Simulation summary

Crystal, Symmetry, System, Functional, Remark, Result, measured
"fluorinated (0001)-oriented alpha-phase Al2O3, fluorine areal density 10.2×10¹⁴ cm⁻²", -, "reaction Al* + 3 F* + SiBr4(g) → Al vacancy + AlF2Br(g) + SiFBr3(g) at a top Al atom (originally bonded to 3 F and 3 O), in a rebuilt form of the surface, 1.37 nm² cell", HSE06-D3(BJ)//r2SCAN+rVV10, "r2SCAN+rVV10 missed its lab check on which materials etch; the starting site has a lower form; the surface has many rebuilt forms, and lower ones may exist", overall reaction energy per atom removed 4.27 eV, -
c-Si, -, "gold at an interstitial site, net spin 0 μB at charge +1 and 1 μB at charge 0", DD-r2SCAN, "one charge is never the lowest (negative U); other motions may carry the capture; one vibration describes it poorly; from an extrapolated curve; such barriers missed their lab check, and real ones can be far lower", Marcus capture barrier (hole capture at charge 0) 0.90 eV, -
interstitially incorporated H close to where the SiO2 film meets the Si(001) substrate in model 3, -, "5.6 Å into the amorphous SiO2 from interface 1, bonded to 1 O at charge +1, bonded to 1 Si at charge -1", DFT-r2SCAN, one site in one model; a lower state of another sort isn't counted; its depth differs with its charge; the same calculation in HSE06 missed its lab check, effective correlation energy U (charge 0) -1.20 eV, -
"B2H6 adsorbed on TiN(111), with a full layer of O in the places of the next N, and H on one O in three", -, "coverage 1.08 per nm², intact", rev-vdW-DF2, not checked against measurements; an idealized termination, adsorption energy (negative if bound) -0.36 eV, -
6-atom cobalt nucleus on the surface of monolayer MoSe2, -, "lowest form found, unreacted with the surface", rev-vdW-DF2, the same calculation in r2SCAN+rVV10 missed its lab check; a cluster changed between flat and heaped in this method; the flat form isn't level, binding energy per atom against isolated adatoms (positive if bound) 0.84 eV; energy per atom relative to the bulk metal 2.00 eV; binding energy per atom against free atoms (positive if bound) 3.17 eV, -
Co, P63/mmc, "free-standing [0001] nanowire (d = 0.45 nm), 6 atoms per repeat", RPBE on rescaled PBEsol geometries, -, largest atomic magnetic moment 2.01 μB; net sum of the atomic magnetic moments (per 6-atom cell) 12.06 μB, -
dissociation of adsorbed CH2CH(CH2)O into adsorbed CH2CH(CH)O and H on Mo(321), -, -, optB88-vdW//rev-vdW-DF2, not checked against measurements, reaction energy (each species adsorbed separately) -0.17 eV, -
α-Ge, -, "silicon at an interstitial site, charge +2, no free-carrier scattering, 1e20 defects/cm³, 300 K, relaxation-time approximation", PBEsol (partly with r2SCAN force constants) + T-matrix and Boltzmann transport, "the same calculation in r2SCAN missed its lab check on dopants that give free carriers; from a small supercell, whose images affect the defect strongly; the host's gap nearly or wholly closes in this functional", phonon frequency (below which 50% of the heat is carried) 0.99 THz; phonon mean free path (below which 50% of the heat is carried) 940 nm, -
VSi2, P6222, "(10-13)-oriented surface, outer planes as cut: V/Si2/Si/V2 at depths of 0.0/0.3/0.6/0.9 Å", r2SCAN+rVV10//rev-vdW-DF2, not checked against measurements, work function 4.52 eV, VSi2 (P6422): work function 4.63 eV (photoemission in ultrahigh vacuum)
formation of 2 O* from surface-bound O2 on the (0001) facet of Ru with an adlayer of 2.5 acetylacetonate ligands per nm², -, "1.59 nm² cell, acac: acetylacetonate", harmonic transition-state theory on RPBE//rev-vdW-DF2, "an adsorbed state may be short-lived; the barrier may be far too high, as the top wasn't joined to the reactant; no saddle, as the path falls straight to the products", log10 of the forward rate constant in s⁻¹ (200 °C) 13.0; log10 of the forward rate constant in s⁻¹ (300 °C) 13.1; log10 of the forward rate constant in s⁻¹ (400 °C) 13.1, -
aqueous cleavage of the Si-N bond of Si(NH2)2F-NHSiH3 (a cluster model of silicon nitride) by NH2OH (by its O), -, "3 further explicit waters, etchant at 1 mol/L, associative path", ωB97M-V/SMD//B3LYP-D4, "this method missed its lab check; probably overstates the barrier, as another protonated group would leave first; ωB97M-V's Si-N barriers are far below those from measured etch rates", gas-phase electronic part of the Gibbs energy barrier at 25 °C 43.8 kJ/mol; continuum solvation part of the Gibbs energy barrier at 25 °C 23.9 kJ/mol; zero-point part of the Gibbs energy barrier at 25 °C -6.6 kJ/mol; thermal enthalpy part of the Gibbs energy barrier at 25 °C -1.5 kJ/mol; entropic (-TΔS) part of the Gibbs energy barrier at 25 °C 1.6 kJ/mol, -
Pca2₁ HfO2 with Sc on 3.12% and Ta on 3.12% of the cation sites, -, "stress-free, one quasi-random Hf30ScTaO64 cell, single domain, axis 1 the long one and 3 along the polarization as counted from fluorite", r2SCAN+rVV10, not checked against measurements, elastic constant C44 98 GPa; elastic constant C55 99 GPa; elastic constant C66 141 GPa, -